{"formula": "monoclinic VMo₂WTe₈", "sg": "Pm, no. 6", "xc": "PBE+D3(BJ)", "volume [Å³/atom]": 23.7}
{"formula": "monoclinic TiK₄CO₆", "sg": "C2, no. 5", "xc": "CHGNet 0.3.0 (machine-learned potential)", "remark": "doubtful", "volume [Å³/atom]": 17.3}
{"formula": "HgSbS2", "sg": "R-3m", "xc": "DFT (PBEsol)", "volume [Å³/atom]": 22.9}
{"formula": "pyrite-type palladium diantimonide", "xc": "PET-OMat-S (machine-learned potential)", "volume [Å³/atom]": 23.6, "lab value": "volume = 22.45 Å³/atom (diffraction)"}
{"formula": "cubic boron antimonide", "xc": "DFT (r2SCAN)", "volume [Å³/atom]": 18.2}
{"formula": "orthorhombic ordered Sn₀.₅Ge₀.₅N", "sg": "Ima2, no. 46", "case": "biaxial ε∥ = +1.5%, (010) plane", "xc": "PET-OMat-S (machine-learned potential)", "volume [Å³/atom]": 14.7}
{"formula": "monoclinic CaTiSiO₅ (calcium titanium silicate)", "sg": "C2/c, no. 15", "case": "biaxial ε∥ = +4.5%, (100) plane", "xc": "SevenNet-0 (machine-learned potential)", "volume [Å³/atom]": 12.7, "lab value": "unstrained CaTiSiO5 (C2/c): volume = 11.43 Å³/atom (diffraction)"}
{"formula": "monoclinic ordered Mg₀.₃₇₅Zn₀.₆₂₅O", "sg": "Pm, no. 6", "case": "biaxial ε∥ = +2%, (001) plane", "xc": "rigid-ion Morse (force field)", "volume [Å³/atom]": 12.3}
{"formula": "CaBe2Ge2-type Pt₂SrAs₂", "case": "uniaxial strain ε = +0.75% along [100]", "xc": "DFT (PBE)", "volume [Å³/atom]": 20.6}
{"formula": "monoclinic Ag₂Sb₈O₂₁", "sg": "C2/m, no. 12", "xc": "DFT (PBEsol)", "volume [Å³/atom]": 11.7}
{"formula": "orthorhombic HfSi₂O₆", "sg": "C222, no. 21", "xc": "SevenNet-l3i5 (machine-learned potential)", "volume [Å³/atom]": 17.2}
{"formula": "trigonal VGaC₂", "sg": "P3m1, no. 156", "case": "uniaxial strain ε = +4.5% along [0001]", "xc": "DFT (PBEsol)", "volume [Å³/atom]": 11.8}